DFT results

tetragonal RuBeSi in I4mm, no. 107 by r2SCAN0 → calculated band gap 1.3 eV
cubic MnCo4AgSe8 in F-43m, no. 216 by DFT-PBEsol → calculated band gap 0.0 eV
orthorhombic Ti3HfSiC2 in Cmcm, no. 63 by DFT-r2SCAN → enthalpy of formation -0.9 eV per atom
Cu3SbSe4 in I-42m, +1% uniaxial strain along [001] by DFT-r2SCAN → volume per atom 23 Å³/atom; vs measured: unstrained Cu3SbSe4 (I-42m): volume = 22.59 Å³/atom (diffraction)
YCoAlGa in Cmc21 by DFT-PBEsol → enthalpy of formation -0.6 eV per atom
Sc5CuSe6S2 in R3m, -0.5% biaxial strain in the (0001) plane by CHGNet 0.3.0+D3(BJ) (machine-learned potential) → volume per atom 22 Å³/atom
Fe2P-type Pt2Ge in P-62m, no. 189 by DFT-PBEsol → enthalpy of formation -0.4 eV per atom
orthorhombic KHS in Pmm2, no. 25 by HSE06+D3(BJ) → calculated band gap 4.0 eV
orthorhombic PdNiNb in Pmmn, no. 59 by DFT-HSE06 (remark: doubtful: it includes the strain energy of another functional's geometry) → enthalpy of formation -0.3 eV per atom
V5Te2 in I4/mmm, on the lattice of V5Se2 by r2SCAN+SOC → electronic density of states near the Fermi level (within about 0.2 eV) 0.843 states/eV per atom
trigonal CdHgMgS3 in P3m1, no. 156, keeping the MgHgZnS3 lattice by DFT-r2SCAN → calculated band gap 1.2 eV
Co4Pt3Ni3 in P3m1 by EAM (force field) (remark: without LO-TO splitting) → highest phonon wavenumber at q = 0 (without LO–TO splitting) 308 cm^-1
Sr4Ir4Ga2PbGe in I4mm by DFT-r2SCAN → enthalpy of formation -0.5 eV per atom
ScTiMn4 in P4/mmm by DFT-PBEsol → total magnetic moment per atom 0.2 μB per atom
β-Ga2Se3 in Cc, +5.4% shear strain between [100] and [010] by DFT-r2SCAN → electron effective mass 0.18 m0
La2Cu2AlInGa4 in Pmm2, on the lattice of La2Au2AlInGa4 by DFT-r2SCAN → θD from elastic constants 299.7 K
trigonal NbAlHfN3 in P3m1, no. 156 by DFT-HSE06 (remark: doubtful: it includes the strain energy of another functional's geometry) → enthalpy of formation -1.3 eV per atom
Pb3HfTi2O9 in Pm by revTPSS (remark: doubtful: it includes the strain energy of another functional's geometry) → enthalpy of formation -2.4 eV per atom
CuAl2S3I in Cm, +1.5% uniaxial strain along [100] by HSE03 → calculated smallest valence-to-conduction band gap at the same k-point 2.630 eV
hexagonal ZnTe in P6_3/mmc, no. 194 by DFT-r2SCAN (remark: doubtful: it relaxed to a cell whose proportions differ from the given one's by over 8%) → volume per atom 30 Å³/atom; vs measured: ZnTe (F-43m): volume = 28.22 Å³/atom (diffraction)
trigonal Ti2ScN3 in P-3m1, no. 164 by DFT-PBEsol (remark: without LO-TO splitting) → highest phonon wavenumber at q = 0 (without LO–TO splitting) 582 cm^-1
Ta6CrMo5 in Immm by WC → electronic density of states near the Fermi level (within about 0.4 eV) 0.817 states/eV per atom
orthorhombic Al2PtRu in Fmm2, no. 42 by PBEsol+DMFT → maximum PM-phase persistent d-shell moment 0.087 μ_B, largest unscreened (instantaneous) d-shell local moment 1.368 μ_B, quasi-particle mass in units of the bare band mass 1.073
cubic WCoSr2O6 in Fm-3m, no. 225 by DFT-r2SCAN → total magnetic moment per atom 0.3 μB per atom